Calculated properties

ordered Cs3Ta0.5Nb0.5S4 in P-43m, #215 / HSE06 / energy at which optical absorption first reaches 10 per micrometre 3.763 eV / reflectance R at λ = 589 nm 11.84 % / index of refraction at 589 nm 2.049 / k (589 nm) 0.000 / index of refraction at 193 nm 2.341 / k (193 nm) 0.869
Ca3Ag3BiP2 in P-6, #174 / PET-MAD-S 1.6 (machine-learned potential) / K0 59 GPa
B2 PtAl / GW (G0W0 from PBEsol) / calculated E_gap 0.0 eV; vs experimental value: PtAl (cubic chiral B20 (FeSi type), P213): band gap = 0 eV (metallic, no gap)
NbWTi4Si2C8 in Pm / HSEsol / calculated E_gap 0.0 eV
C12H14N4O6Hg in P-1 / rVV10 / cell volume per atom 10 Å³ per atom
Sc2ZrNiCu2Ga3 in Ima2 / HSE06 / electronic DOS in a window of about ±0.4 eV centered on the Fermi energy 0.340 states/eV per atom
BaSnCl4 in P4/mmm, #123 / r²SCAN / reciprocal of the direction-averaged inverse hole effective mass 1.328 m₀ / shear modulus (VRH average) 10.34 GPa / E_VRH 28.39 GPa / elastic constant C11 53.25 GPa / elastic constant C12 34.06 GPa
scandium digermanide in Cmcm, #63, +2.25% [100]/[001] shear strain / LDA / electronic DOS in a window of about ±0.2 eV centered on the Fermi energy 0.372 states/eV per atom / E_strain 2.781 meV/atom / τ 2.265 GPa
ordered Sn0.375Ge0.625 in R3m, #160 / r²SCAN / cell volume per atom 27 Å³ per atom
Si2H4O2SSe in Pc / HSE06+D3 (remark: doubtful: the k-points may have missed a band edge, or a crossing of bands) / conduction-band effective mass 1.15 m₀
calcium scandate in Pnma, #62 / PET-OMAD-S (machine-learned potential) / cell volume per atom 12 Å³ per atom; vs experimental value: volume = 12.20 Å³/atom (diffraction)
RhPt8 in I4/mmm / MACE-MPA-0 (machine-learned potential) / formation energy from the elements 0.0 eV/atom